When GeSi₁₁ in P3m1, No. 156 is calculated with LDA, the hole conductivity effective mass (directional harmonic mean) is 0.217 m_0.
When ordered Zr₀.₂₅Ti₀.₇₅O₂ in P2, No. 3 (+1.6% axial strain in the [001] direction) is calculated with GFN1-xTB (tight binding), the mean atomic volume is 10 A^3/atom.
When ordered Hg₀.₈Cd₀.₂Se₀.₂Te₀.₈ in I4̄, No. 82 is calculated with PBE, the mean atomic volume is 35 A^3/atom.
We ran PBEsol on ordered In₀.₅Ga₀.₅P₀.₅Sb₀.₅ in Cm, No. 8 (-2.4% axial strain in the [001] direction) and found that its strain energy per atom is 2.739 meV atom⁻¹ and its uniaxial stress σ (positive in tension) is -1.307 GPa.
We ran PBE on La2CoHfO6 in Fm-3m (remark: not the ground state; doubtful: the run may have ended in a false, metastable or unconverged electronic or spin state) and found that its magnetic moment is 0.3 Bohr magnetons per atom.
We ran rev-vdW-DF2 on SnCdO₂ (tin cadmium oxide) in Cm, No. 8 and found that its density is 6.993 g cm⁻³, its average nearest-neighbor distance ⟨dNN⟩ is 2.246 angstrom, its lattice constant a is 4.743 angstrom, its unit-cell edge length b is 4.639 angstrom, its cell length c is 11.38 angstrom and its conventional unit cell angle β is 93.23 deg.
When modified spinel Mg₂SiO₄ (+1% axial strain in the [001] direction) is calculated with PBEsol, the mean atomic volume is 10 A^3/atom. When unstrained Mg2SiO4 (Imma) is measured, the volume is 9.61 Å³/atom (diffraction).
When the Fe-Co-Pt-Ni compound Fe₃CoPt₃Ni₅ in Pmm2, No. 25 is calculated with r2SCAN, the magnetic moment is 1.4 Bohr magnetons per atom.
We ran PBEsol on tetragonal GeO₂ (remark: doubtful: it includes the strain energy of another functional's geometry) and found that its E_f is -1.8 eV/atom. When GeO2 (P42/mnm) is measured, the formation enthalpy is -580.1 kJ/mol (298.15 K).
When La₂YAlO₆ (lanthanum yttrium aluminum oxide) in P6̄m2, No. 187 is calculated with r2SCAN (remark: doubtful), the electron band mass is 0.80 m_0.
We ran PBEsol on LuN₂ (lutetium nitride) in Fm3̄m, No. 225 and found that its density is 9.037 g cm⁻³, its average nearest-neighbor distance ⟨dNN⟩ is 2.297 angstrom, its lattice constant a is 5.304 angstrom and its N-site bond length averaged over the 4 nearest neighbours is 2.297 angstrom.
When Al₃PAs₂ in I4̄m2, No. 119 (+2.25% axial strain in the [100] direction) is calculated with LDA, the εs is 11.